Calculated properties

SCAN+rVV10 run on ordered IrBiSe0.75S0.25 [R3, #146] finished: computed smallest direct gap = 1.269 eV
PET-OMAD-S (machine-learned potential) run on Cd2SnS3 [P-3m1, #164] finished: bulk modulus = 70 GPa
PBEsol run on Al4AsSbBi2 [P2/m] finished: shortest distance from Al to its first shell of neighbours = 2.660 Å, longest distance from Al to its first shell of neighbours = 3.047 Å
r2SCAN run on ordered Ga0.75Al0.25As0.5Sb0.5 [R3m, #160], -2% uniaxial strain along [1-100] finished: volume = 25.7 Å³ per atom
MACE-MPA-0 (machine-learned potential) run on Pt5Ag [P4/mmm, #123] (remark: without LO-TO splitting) finished: highest zone-center phonon frequency = 169 cm⁻¹
PET-MAD-S 1.6 (machine-learned potential) run on Pt2Ni2CuRu3 [Fmmm, #69], -1% biaxial strain in the (001) plane finished: volume = 12.9 Å³ per atom
rVV10 run on LiH4WNS4 [I-4] (remark: without LO-TO splitting) finished: highest zone-center phonon frequency = 3247 cm⁻¹
rVV10 run on ZrPd2Zn3 [P4mm, #99], on the lattice of TiPd2Zn3 finished: density of states within about 0.2 eV of the Fermi level = 0.609 states/eV per atom
PBEsol run on CsLiTiF6 [P312] (remark: without LO-TO splitting) finished: highest zone-center phonon frequency = 598 cm⁻¹
optPBE-vdW run on CaSrF2 [C2/m] finished: density of states within about 0.4 eV of the Fermi level = 0.461 states/eV per atom
LDA run on Mo3Rh [Immm] finished: density of states within about 0.2 eV of the Fermi level = 0.952 states/eV per atom, mean Fermi velocity = 3.831 10⁵ m/s
r²SCAN+D3(BJ) run on AsSCl [P3m1, #156], on the lattice of SbSCl (remark: without LO-TO splitting) finished: highest zone-center phonon frequency = 281 cm⁻¹
optB86b-vdW run on LaPd2Ga [R-3m, #166], on the lattice of LaPd2Sn finished: density of states within about 0.2 eV of the Fermi level = 0.545 states/eV per atom, mean Fermi velocity = 5.522 10⁵ m/s
GW (G₀W₀@HSE06) run on orthorhombic LaScO3 [Pnma], +0.8% biaxial strain in the (001) plane finished: computed band gap = 6.78 eV [lab value: unstrained LaScO3 (Pnma): band gap 6.0 eV (onset of optical conductivity)]
HSE06 run on Hf2NbAl [P4/mmm, #123], on the lattice of Hf2ZrAl finished: computed band gap = 0.00 eV
r²SCAN+D3(BJ) run on Ca3MgN [Pm-3m, #221] finished: computed band gap = 0.00 eV